First-principles data

According to r2SCAN+rVV10, Ga7Cs (space group R-3m, No. 166) has a volume per atom of 22.6 Å3/atom. In experiments on Ga7Cs (R-3m), the volume is 22.97 Å³/atom (diffraction).
At the HSE06 hybrid DFT level, Cd2B2O5 (cadmium pyroborate) (space group P-1, No. 2) shows a calculated lowest direct bandgap of 4.43 eV.
At the r2SCAN meta-GGA level, Heusler AlHfPd2 (space group Fm-3m, No. 225) shows a volume per atom of 16.3 Å3/atom.
According to r2SCAN, at 300 K with vibrations, MgAl2S4 (magnesium thioaluminate) (space group I-4, No. 82) has a r2SCAN volume at 300 K including vibrational effects of 22.33 Å3/atom. Experimentally, MgAl2S4 (Pnma) has a volume of 19.10 Å³/atom (diffraction).
According to HSE06 hybrid DFT, Li2TeCl6 (space group Pnnm) has a calculated bandgap of 3.36 eV.
At the r2SCAN meta-GGA level, In3MgLi2 (space group Pmma, No. 51) shows a width of the hyperbolic energy window of 0.00 eV, a CIE 1976 a,b chroma of 6, a CIE 1976 lightness (L*) of 92, a colour coordinate a* of -1, a CIELAB b* of 6 and a lowest principal plasma energy of 6.16 eV.
At the r2SCAN meta-GGA level, BiSn3K3As2 (space group Cmc2_1, No. 36) shows a net magnetization of 0.00 μB/atom.
According to r2SCAN, from the Fermi surface, KAg3O4 (space group Pm-3n) has a ⟨ħω_p⟩ of 2.81 eV.
At the GGA-PBEsol level, GeB5O7F3 (space group Cc) shows a volume per atom of 10.6 Å3/atom.
According to r2SCAN+rVV10, InNbFe2 (space group Fm-3m, No. 225) has a calculated bandgap of 0.00 eV.
According to r2SCAN+rVV10, RhBr3 (rhodium tribromide) (space group C2/m, No. 12) has a low-frequency dielectric constant of 6.7.
According to r2SCAN+rVV10, ZnNa2SiSe4 (space group I-42m, No. 121) has a calculated bandgap of 2.46 eV.
According to HSE06 hybrid DFT, Sn2SeBr2 (space group C2/m, No. 12) has a calculated lowest direct bandgap of 1.69 eV.
At the r2SCAN meta-GGA level, LiIr2Sn (space group Fm-3m) shows a calculated bandgap of 0.00 eV.
According to PET-MAD, harmonic (on a structure that the potential relaxed and DFT didn't), LaPt2Sn2 (space group P4/nmm) (element: La) has a lowest zone-center optical phonon frequency (MLIP, imaginary shown as negative) of -47 1/cm, a highest zone-centre mode wavenumber from an ML force field neglecting LO/TO splitting of 188 1/cm, a MLIP-predicted frequency of the softest cell-doubling mode (negative for an unstable mode) of -48 1/cm, a wavenumber of the largest imaginary mode from a machine-learned force field (written as negative, 0 if absent) of -48 1/cm and an upper limit of the phonon spectrum predicted by an ML potential of 194 1/cm.
At the HSE06, on the structure from r2SCAN, of the electrons alone, at long wavelengths level, Sr(N3)2 (space group R-3m) shows a refractive index n (HSE06) of 1.645 and a Δn (HSE06) of 0.526.